Measurements on AlN (P63mc) find a volume of 10.43 Å³/atom (diffraction).
Task: estimate the r²SCAN+rVV10 result for aluminum nitride (AlN) (F-43m).
Answer: average volume per atom 10.4 Å³/atom

Experiment gives ScAlO3 (perovskite, Pnma) a density of 4.28 g/cm³.
Q: What does r²SCAN give for scandium aluminate (ScAlO3) (R3c)?
A: The mass per unit volume is 4.08 g/cm^3, the E_compound − E_competing phases is 54 meV per atom and the E_coh per atom is 6.76 eV per atom.

Q: What does a calculation of effective masses (r²SCAN on HSE06's structure, without spin-orbit coupling) give for α-LiAlO2 (R-3m)?
A: The average effective mass of holes is 1.89 mₑ, the DOS effective mass of electrons mde is 0.54 mₑ, the effective electron mass mn* in the direction of lowest mass is 0.48 mₑ, the largest principal value of the conduction-band effective mass tensor is 0.72 mₑ, the interband spacing to the next-higher band at the electron band edge is 1.90 eV and the hole density-of-states effective mass is 7.71 mₑ.

Q: What does r²SCAN+rVV10, averaged at 300 K give for Mg3Ga2As4 (C2)?
A: The average effective mass of holes is 0.49 mₑ.

Experimentally, Al0.5In0.5N (alloy, wurtzite, P63mc) has an optical gap of 2.56 eV (film, sputtered on sapphire, degenerate n-type 10^20-10^21 cm-3, Burstein-Moss shifted).
Q: What does DD-RSH-CAM with spin-orbit coupling give for InAlN2 (Pna21)?
A: The theoretical electronic band gap is 3.18 eV.

Task: estimate the r²SCAN+rVV10 result for ScIn2P3S12 (C2) (spin polarisation off).
Answer: ΔHf -0.64 eV per atom

In the lab, MoSe2 (R3m) shows an optical gap of 1.54 eV (nanostructure, 1 layer, photoluminescence).
Task: estimate the HSE06 result for 3R-MoSe2 (R3m).
Answer: theoretical electronic band gap 1.36 eV

Q: What does r²SCAN give for TiBeB4 (P6/mmm)?
A: The ΔHf is -0.39 eV per atom.

Q: What does r²SCAN give for TlTiS2 (R-3m)?
A: The average volume per atom is 21.5 Å³/atom.

Experiment gives As2Te3 (C2/m) a formation enthalpy of -38 kJ/mol.
Q: What does r²SCAN give for α-arsenic tritelluride (C2/m)?
A: The ΔHf is 0.00 eV per atom.

Task: estimate the HSE06 result for α-lead orthovanadate (C2).
Answer: theoretical electronic band gap 4.08 eV

Q: What does r²SCAN give for TlInSiTe4 (I-4)?
A: The average volume per atom is 36.5 Å³/atom.

Q: What does HSE06 give for Cu2Hg2AsI3 (P-4m2)?
A: The theoretical direct gap Eg^dir is 0.91 eV, the mass per unit volume is 6.44 g/cm^3 and the E_compound − E_competing phases is 41 meV per atom.

Q: What does r²SCAN give for cesium sodium bismuth chloride (Cs2NaBiCl6) (P-3m1)?
A: The electronic dielectric constant is 2.97.

Q: What does r²SCAN, averaged at 300 K give for Tl2GeAs2S6 (P-3)?
A: The average effective mass of holes is 1.09 mₑ.

Q: What does r²SCAN give for NiP4 (P21)?
A: The mass per unit volume is 3.69 g/cm^3, the E_compound − E_competing phases is 212 meV per atom, the E_coh per atom is 3.69 eV per atom and the total DOS at the Fermi energy is 0.02 per eV per atom.

Task: estimate the r²SCAN result for CaLaOsAl (R3m).
Answer: ΔHf -0.21 eV per atom

Q: What does r²SCAN give for Zr2I3Cl (Cm)?
A: The electron band mass is 1.16 mₑ.

Q: What does a learned potential, harmonic, on a structure that the potential relaxed and DFT didn't give for pyrochlore yttrium dititanate?
A: The frequency of the softest zone-centre optic mode with a machine-learning interatomic potential (negative when imaginary) is -24 cm^-1, the highest zone-centre mode wavenumber from an ML force field neglecting LO/TO splitting is 804 cm^-1, the MLIP-predicted frequency of the softest cell-doubling mode (negative for an unstable mode) is -21 cm^-1, the MLIP minimum phonon frequency ω_min (negative if imaginary, otherwise 0) is -24 cm^-1 and the upper limit of the phonon spectrum predicted by an ML potential is 837 cm^-1.

Task: estimate the HSE06 result for HgAl2O4 (Fd-3m).
Answer: theoretical electronic band gap 2.92 eV

Task: estimate the HSE06 result for Ba2ZnCl6 (Fm-3m).
Answer: theoretical electronic band gap 5.13 eV

Q: What does r²SCAN give for ScNb3S5 (P3m1)?
A: The average volume per atom is 17.8 Å³/atom.

Measurements on V2O5 (Pmmn) find a formation enthalpy of -373 kcal/mol (298 K).
Task: estimate the r²SCAN result for V2O5 (C2).
Answer: ΔHf -2.44 eV per atom

Q: What does r²SCAN give for TiRuP2 (P-6m2)?
A: The ΔHf is -0.72 eV per atom.